- TiNbO4 in I-4m2: DFT (PBEsol) lattice constant a 3.902 Å, lattice constant c 9.570 Å, density 4.668 g/cm³, mean distance to the nearest neighbour 1.987 Å, shortest distance from O to its first shell of neighbours 1.987 Å, longest distance from O to its first shell of neighbours 2.013 Å
- Ge2SbAuTe5 in P3m1, -2% biaxial strain in the (0001) plane: rev-vdW-DF2 calculated band gap 0.00 eV
- InGaSSe in P-6m2, 2 GPa: PBE+D3(BJ) lattice constant a 3.758 Å, lattice constant c 15.67 Å, density 5.122 g/cm³, mean distance to the nearest neighbour 2.492 Å, shortest distance from Ga to its first shell of neighbours 2.392 Å, longest distance from Ga to its first shell of neighbours 2.439 Å
- ordered CdSe0.4Te0.6 in Cm: GLLB-SC calculated band gap 1.02 eV; vs measured: CdSe0.4Te0.6 (alloy): band gap = 1.32 eV (minimum of gap versus composition)
- NaBiO2 in C2/m: DFT-LDA volume 16.3 Å³/atom; vs measured: NaBiO2 (C2/c): volume = 15.60 Å³/atom (diffraction)
- TiSi2O6 in C222, ordered P2 structure with 33% unlike-atom pairs: MACE-MPA-0 (machine-learned potential) formation energy -3.01 eV/atom
- BaCaZr2O6 in P4/mmm, using the SrCaZr2O6 cell parameters: r2SCAN meta-GGA calculated smallest direct gap 4.110 eV
- Ru2Ge in P63/mmc, at 4.5 GPa: DFT (PBEsol) volume 13.5 Å³/atom
- InGaAlP3 in Cm: MACE-MPA-0 (machine-learned potential) elastic Debye temperature 384.1 K
- Ag2PbAsI in P3m1: HSE06 hybrid DFT calculated smallest direct gap 1.032 eV
- ScGa2Al3N6 in Cm: PET-MAD-S 1.6 (machine-learned potential) shear modulus (Hill average) 97.31 GPa, Young's modulus (Hill average) 248.8 GPa, Poisson's ratio (Hill average) 0.278, longitudinal speed of sound in a polycrystal 8.626 km/s, transverse speed of sound in a polycrystal 4.781 km/s, elastic Debye temperature 705.4 K
- NiAg in P4/mmm: EAM (force field) shear modulus (Hill average) 37.53 GPa, Young's modulus (Hill average) 102.5 GPa, elastic constant C11 188.4 GPa, elastic constant C12 80.05 GPa, elastic constant C13 115.0 GPa, elastic constant C33 147.2 GPa